Calculated properties

[LDA] Nb: near-Fermi-level density of states (DOS, window half-width ≈ 0.4 eV) = 1.348 states/eV per atom, direction-averaged ωp = 9.435 eV, bulk resistivity × MFP, directional mean = 3.823 10⁻¹⁶ Ω m² [expt.: plasma energy 7.91 eV (from infrared Drude fit, optical), product of resistivity and mean free path 3.7 10⁻¹⁶ Ω m² (the empirical constant of Goodman and Kuhn)]
[PBEsol] GaAlN2 [P4/mmm, #123], pressure: 10 GPa: a = 2.891 angstrom, length of lattice vector c = 4.092 angstrom, crystal density = 6.056 g/cm³, average distance from each atom to its closest neighbor = 2.044 angstrom, min. Al–1NN distance = 2.044 angstrom, longest Al–X distance (X = first-shell neighbor) = 2.046 angstrom
[GW (G0W0@PBE)] cubic antiperovskite K3BrO: calculated Eg^dir = 2.054 eV
[r2SCAN] Nb2TaC3 [P-3m1]: E_form = -0.71 eV atom⁻¹
[PBEsol] Hg3PbF8 [Pm-3m, #221] (remark: doubtful): νH = 0.421, transverse wave speed cT in a polycrystalline solid = 1.333 km s⁻¹, Debye temperature from elastic constants = 183.3 K
[PBEsol+U] ZnSiN2 [P3m1, #156] (remark: doubtful): ε(0) = 10.0
[PBE] rutile-type IrO2, biaxially strained by +2.4% in the (001) plane: average volume per atom = 11.2 Å³/atom [expt.: unstrained IrO2 (P42/mnm): volume 10.68 Å³/atom (diffraction)]
[HSE06@PBE] Li2ZrN2 [P-3m1, #164], biaxially strained by -0.8% in the (0001) plane: calculated Eg^dir = 3.590 eV
[PBEsol] CaC2 [I4/mmm], +1.6% biaxial strain in the (100) plane: energy relative to the unstrained structure = 3.881 meV atom⁻¹, mean in-plane stress (negative in compression) = 2.688 GPa
[PET-OMAD-S (machine-learned potential)] RbKH2 [P4/mmm, #123]: transverse wave speed cT in a polycrystalline solid = 2.128 km s⁻¹, Debye temperature from elastic constants = 242.4 K
[PBEsol] YGa2 [P6/mmm, #191], -2.25% biaxial strain parallel to (11-20), zero out-of-plane strain (remark: doubtful: the average over energy may be far from the value at the Fermi level itself, and can even change the other way): near-Fermi-level density of states (DOS, window half-width ≈ 0.2 eV) = 0.418 states/eV per atom
[PBEsol] CaCl2-type CaBr2 [Pnnm, #58] (remark: without LO-TO splitting): highest-frequency Γ mode without LO–TO splitting = 212 cm⁻¹
[HSE06] VSe [P6_3/mmc, #194] (remark: not the ground state): largest local spin magnetic moment μ_spin = 2.469 Bohr magnetons
[PBEsol] PtCu3 [P-6m2]: average volume per atom = 12.5 Å³/atom
[GW (G0W0@PBEsol)] Cu2O [Pn-3m]: calculated Eg^dir = 1.334 eV [expt.: band gap 2.1 eV (direct)]
[LDA] B2 RhAl [Pm-3m, #221], pressure: 1.5 GPa: near-Fermi-level density of states (DOS, window half-width ≈ 0.2 eV) = 0.265 states/eV per atom, mean magnitude of the group velocity on the Fermi surface = 5.241 10⁵ m/s